Calculated properties

r2SCAN run on α-cristobalite GeO2 finished: mean atomic volume = 15 A^3/atom; vs measured: GeO2 (P42/mnm): volume 9.26 Å³/atom (diffraction)
PBEsol run on LiNbO3-type LiOsO3 [R3c], (11-20) surface, 10.1 Å film finished: surface energy = 1.4 J/m^2
PBE run on rhombohedral InGaScAlO6 [#146] finished: density ρ = 5.416 g cm⁻³, mean NN distance = 1.966 Å, lattice constant a = 5.219 Å, c-axis length = 13.74 Å, average distance between Al and its 6 nearest neighbours = 1.961 Å, average distance between Sc and its 6 nearest neighbours = 2.143 Å
PBEsol run on tetragonal HfZr2TiO8 [#111], V_O⁰ (3-fold site), 24-atom cell, from the pure elements finished: ΔEf = 5.9 eV
SCAN run on MoN2 [P63/mmc], V substituting for Mo, 1 in 8 finished: calculated widest DOS gap near the Fermi level EF = 1.006 eV, calculated energy of the lowest unoccupied state relative to the highest occupied state = 0.000 eV
PBE+D3(BJ) run on PtO2 [P63mc], sheet, 2 layers finished: mean NN distance = 2.046 Å, out-of-plane distance between the outermost atoms = 6.185 Å, average interlayer spacing = 4.287 Å
PBE run on trigonal Co2NiSi6 [#164], (11-20) surface, 3.8 Å film finished: density of states N(E) averaged over approximately EF ± 0.2 eV = 0.517 states/eV per atom
PBE run on delta-MoN [#186], N_i⁰, 32-atom cell finished: density of states N(E) averaged over approximately EF ± 0.4 eV = 0.430 states/eV per atom
PBE run on Ga2Al3As3Sb2 [Cm], (010) surface, 4.2 Å film finished: calculated minimum direct band gap = 1.567 eV
r2SCAN+rVV10 run on monoclinic Ga5Al2PAs6 [#8], Zn_Al (site 2 of 2), 1 in 6 (remark: doubtful: it includes the strain energy of another functional's geometry) finished: ΔE_sub = 1.2 eV
HSE03 run on WS2, sheet finished: VBM depth below vacuum = 6.0 eV
PBE run on rhombohedral InGaS3 [#161] finished: hole effective mass (harmonic mean over directions) = 0.630 mₑ